DFT results

Calculations on the (11-20) surface of PdAg3 (P-6m2) (5.6 Å film) with r2SCAN meta-GGA yield a mean nearest-neighbour distance of 2.746 Å, a separation of the film's two opposite outermost atomic planes of 4.146 Å and a shortest interatomic distance d_min of 2.704 Å.
With revPBE, we obtain for Fe substituting for Co in Co2ZrSi2 (I4/mmm) (25% Fe) an average DOS within approximately ±0.4 eV of the Fermi level of 0.595 states/eV per atom.
With rVV10, we obtain for a sheet of V2MoO8 (Cm) (1 layer) (remark: doubtful) a CBM depth below vacuum of 7.25 eV.
Calculations on HgPb3S4 (No. 221) with SCAN yield an average DOS within approximately ±0.4 eV of the Fermi level of 0.160 states/eV per atom.
Calculations on C2TaZr (No. 123) with DFT (PBE) yield a unit cell dimension a of 3.246 Å and a unit-cell edge length c of 4.563 Å.
Calculations on the neutral O_i defect in BTi (No. 62) (32-site supercell, μ_Ti at the Ti-rich limit) with DFT (PBE) yield an energy of formation of -2.29 eV.
Calculations on a sheet of Ge2SSe (P21/m) (3 layers) with PBE0@PBE yield an E_vac − E_VBM of 5.21 eV. Experiment gives Ge2SSe (alloy, Pnma) an ionisation energy of 5.6 eV (XPS).
With MACE-MPA-0 (machine-learned potential), we obtain for GeCSi6 (Cm) a volume of 17.9 Å3/atom.
With HSE06@PBE, we obtain for a sheet of ordered Sb2Se0.5Te2.5 (No. 12) (1L) an E_vac − E_VBM of 5.06 eV.
Calculations on the (010) surface of Ru2PtNi (Cm) (4.0 Å film) with DFT-LDA yield a WF of 5.09 eV.
With r2SCAN meta-GGA, we obtain for the neutral V_In defect (site 2 of 2) in ordered Sc0.4In0.4Al0.2N (No. 160) (40-atom simulation cell, with respect to the elemental phases) (remark: doubtful) an energy of formation of 4.99 eV.
Calculations on the Si_In defect (site 4 of 8) in ordered InTe0.375Se0.375S0.25 (No. 156) (12.5% Si substitution) with PBE+D3(BJ) (remark: doubtful) yield a net spin magnetisation per cell of 0.184 μ_B and a maximum local spin moment of 0.045 μ_B.
With DFT (PBEsol), we obtain for a (110) film of BAs (about 14 Å thick, with P for the outermost As) (remark: doubtful) an average DOS within approximately ±0.2 eV of the Fermi level of 0.044 states/eV per atom.
Calculations on the P_Si defect (site 3 of 5) in 15R-CSi (1 in every 20 substituted) with DFT (PBE) yield a unit cell dimension a of 3.092 Å, a unit-cell edge length c of 37.85 Å, a ⟨d⟩ from the doped site to its 4 NNs of 1.844 Å and a relative change in mean atomic volume of -0.510 %.
Calculations on BaGa5 (No. 191) with DFT-LDA (remark: doubtful) yield an average DOS within approximately ±0.4 eV of the Fermi level of 0.426 states/eV per atom.
Calculations on As2Cu2MnNi (No. 11) with DFT (PBE) yield an E_f of -0.04 eV/atom.